According to r2SCAN, PdAg3 (#139) has an interband contribution to ε2 at 3 eV of 7.7 and an interband contribution to ε2 at 5 eV of 3.9.
At the r2SCAN+rVV10 level, BaSrMgAsP (#36) shows a shear modulus of 25.0 GPa, a modulus of elasticity in tension of 62.3 GPa, a Poisson's ratio ν of 0.25, a ρ of 4.03 g/cm^3, an incompressibility K of 39.7 GPa and an elastic anisotropy index Aᵁ of 0.50.
According to r2SCAN+rVV10, EuMn2Sb2 (#164) has a 400–700 nm absorption cross section per volume of a sphere in water in the small-particle limit of 9.4 μm²/μm³ and a 700–1350 nm absorption cross section per volume of a sphere in water in the small-particle limit of 2.3 μm²/μm³.
At the r2SCAN+U level, BiMgNi2O6 (#146) (remark: metallic, and in good metals electrons carry most of the heat) shows a K/G of 2.54, a compressional wave velocity of 5.99 km s⁻¹, a transverse speed of sound of 3.04 km s⁻¹, a Debye sound velocity vD of 3.41 km s⁻¹, a Debye characteristic temperature of 460 K and a minimum lattice thermal conductivity of 1.4 W/mK.
At the r2SCAN level, Ba2NiPt4Ge3 (P-4m2) shows a maximum ρλ over the transport axes of 69.8 ×10⁻¹⁶ Ω m².
At the r2SCAN+rVV10 level, Zn3Ga2Te6 (#5) shows a K/G of 1.77, a compressional wave velocity of 3.57 km s⁻¹, a transverse speed of sound of 2.03 km s⁻¹, a Debye sound velocity vD of 2.25 km s⁻¹, a Debye characteristic temperature of 218 K and a minimum lattice thermal conductivity of 0.45 W/mK.
At the HSE06 level, FeNi7Rh2 (P-1) shows a computed electronic band gap of 0.00 eV.
According to r2SCAN, Tb2O3 (#12) (remark: 4f levels left out) has a hydrostatic pressure coefficient of the energy gap of 14.6 meV/GPa, a computed volume deformation potential of the band gap aV of -2.24 eV, a computed direct band gap deformation potential ∂Eg,dir/∂ln V of -1.93 eV and an incompressibility K of 153 GPa. Experiment gives it a bulk modulus of 133 GPa (powder, synchrotron XRD).
At the r2SCAN level, Ca2Mg3Ga2 (#12) shows a colour parameter L* of 86, a CIELAB red-green coordinate a* of -1, a CIELAB b* (+ yellow, − blue) of 4 and a C* of 5.
According to r2SCAN+rVV10, Ba3MgUS6 (#167) has a Mg NQCC (absolute value) of 2.24 MHz, a highest ν_NQR(Mg) of 0.672 MHz, a sulfur electric field gradient (Vzz) of -0.36 ×10²¹ V/m², a S quadrupolar asymmetry parameter ηQ of 0.95, a S NQCC (absolute value) of 0.599 MHz and a highest ν_NQR(S) of 0.342 MHz.
According to r2SCAN+rVV10, Sr2CdAsP (Cmc21) has a ΔHf of -1.12 eV atom⁻¹.
According to r2SCAN+rVV10, C17H15BrO4 (#2) has an electron band mass of 14.00 m₀.